Q: What does r²SCAN give for the (10-10) facet of Sr-Mg-Zn compound Sr2Mg6Zn3 (No. 189) (film thickness 7.4 Å)?
A: The γ_surf is 0.73 J/m².

Q: What does r²SCAN give for cesium gold oxide (Cs3AuO) (No. 194)?
A: The lattice constant a is 7.864 Å and the c-axis lattice parameter is 7.095 Å.
As measured, it has a = 7.83 Å (X-ray diffraction).

Task: estimate the HSE result for a neutral O vacancy (site 5 of 8) in Cd3Ga2GeO8 (Cm) (28-atom cell, from the pure elements) (remark: doubtful: it includes the strain energy of another functional's geometry).
Answer: ΔE_f 2.73 eV

Q: What does MS-B86bl give for the ordered Hg0.5Zn0.5Te (1 1 0) surface (No. 122) (film thickness 6.7 Å)?
A: The ionisation energy is 5.02 eV.

Task: estimate the HSE result for MgS2Se4Zn5 (No. 8).
Answer: calculated electronic band gap 2.68 eV

Task: estimate the HISS result for the (010) surface of Au7Zn2Ga2 (Imm2) (18.5 Å film).
Answer: density of electronic states g(E) within roughly 0.2 eV on either side of the Fermi level 0.228 states/eV per atom

Task: estimate the optB88-vdW result for the ordered AlAs0.5Sb0.5 (0 1 0) surface (No. 166) (film thickness 3.8 Å) (remark: doubtful: it includes the strain energy of another functional's geometry).
Answer: γ_surf 0.42 J/m²

Q: What does HSE give for a neutral Cu antisite on the Ag site (Cu(Ag)) in Au-Ag-Cu compound AuAgCu2 (No. 47) (32-atom supercell)?
A: The density of electronic states g(E) within roughly 0.4 eV on either side of the Fermi level is 0.222 states/eV per atom.

Q: What does GGA-PBEsol give for CeClSe (No. 129)?
A: The density of electronic states g(E) within roughly 0.4 eV on either side of the Fermi level is 2.445 states/eV per atom, the spin polarisation near the Fermi level is 87.11 % and the highest spin moment of any atom is 0.927 μ_B.

Task: estimate the r²SCAN result for Ni replacing Co (Ni(Co)) (6-fold site) in Co-Al compound Co2Al5 (No. 194) (on 1 of 8 sublattice sites).
Answer: ΔE_sub -0.22 eV

Q: What does AK13 give for Bi replacing Te (Bi(Te)) (site 2 of 2) in CdCu2SSnTe3 (No. 8) (on 1 of 12 sublattice sites) (remark: doubtful: a missing or small moment may come from starting with too little spin, or none)?
A: The calculated energy gap between occupied and unoccupied states is 0.000 eV.

Q: What does r²SCAN give for Nb replacing Sb (Nb(Sb)) in CuSSb (No. 62) (on 1 of 8 sublattice sites)?
A: The net spin magnetisation per cell is 1.974 μ_B and the highest spin moment of any atom is 1.140 μ_B.